1. B2 CoAl (space group Pm-3m): PBEsol DOS within ~0.4 eV of EF 0.426 states/eV per atom
2. B2 RuAl: LAK DOS within ~0.4 eV of EF 0.747 states/eV per atom
3. V3Cr (space group Fm-3m): SCAN DOS within ~0.4 eV of EF 1.256 states/eV per atom
4. rock-salt NbC (space group Fm-3m): LDA DOS within ~0.4 eV of EF 0.347 states/eV per atom
5. RuOs3Si4 (space group Im-3m): LDA DOS within ~0.4 eV of EF 0.153 states/eV per atom, mixing energy relative to OsSi and RuSi in the Pm-3m structure 1.846 meV/atom
6. Ta3Sb (space group Pm-3n): MS2 DOS within ~0.4 eV of EF 0.493 states/eV per atom
7. AlB2-type NbB2: r2SCAN DOS within ~0.4 eV of EF 0.322 states/eV per atom
8. B2 RhAl (space group Pm-3m): PBEsol (remark: doubtful) DOS within ~0.4 eV of EF 0.289 states/eV per atom
9. TaNbC2 (space group P4/mmm): PBEsol (remark: doubtful) DOS within ~0.4 eV of EF 0.330 states/eV per atom
10. AlB2-type VB2 (space group P6/mmm): PBEsol DOS within ~0.4 eV of EF 0.387 states/eV per atom, Voigt–Reuss–Hill shear modulus 257.2 GPa, isotropic Young's modulus in the Voigt–Reuss–Hill (VRH) scheme 599.9 GPa, second-order elastic constant C11 713.1 GPa, second-order elastic constant C12 125.7 GPa, second-order elastic constant C13 132.4 GPa [experiment: Young's modulus 510 GPa]
11. rocksalt HfN (space group Fm-3m): revPBE DOS within ~0.4 eV of EF 0.297 states/eV per atom
12. L12 LaSn3 (space group Pm-3m): r2SCAN DOS within ~0.4 eV of EF 0.543 states/eV per atom
13. rock-salt ZrC (space group Fm-3m): PBEsol DOS within ~0.4 eV of EF 0.163 states/eV per atom, Voigt–Reuss–Hill shear modulus 170.0 GPa, isotropic Young's modulus in the Voigt–Reuss–Hill (VRH) scheme 411.4 GPa, second-order elastic constant C11 496.0 GPa, second-order elastic constant C12 107.1 GPa, second-order elastic constant C44 155.3 GPa [experiment: shear modulus 172 GPa (single crystal, 298 K, carbon-deficient, C/Zr 0.89-0.94), Young's modulus 400 GPa (298 K), C11 472 GPa (rock salt, single crystal), C12 98.7 GPa (cubic, single crystal, 298 K), C44 159.3 GPa (cubic, single crystal, 298 K)]
14. NaCl-type YS: PBEsol DOS within ~0.4 eV of EF 0.415 states/eV per atom, Voigt–Reuss–Hill shear modulus 47.32 GPa, isotropic Young's modulus in the Voigt–Reuss–Hill (VRH) scheme 123.3 GPa, second-order elastic constant C11 265.0 GPa, second-order elastic constant C12 23.95 GPa, second-order elastic constant C44 22.29 GPa [experiment: shear modulus 48.88 GPa (NaCl type, polycrystal), Young's modulus 125.5 GPa (single crystal, isotropic average of ultrasonic single-crystal elastic constants), C11 250 GPa, C12 20 GPa, C44 30 GPa]
15. Ga4Sb3N (space group P-43m): rSCAN DOS within ~0.4 eV of EF 0.312 states/eV per atom
16. L12 PdPt3: PBE (remark: doubtful: the average over energy may be far from the value at the Fermi level itself, and can even change the other way) DOS within ~0.4 eV of EF 1.519 states/eV per atom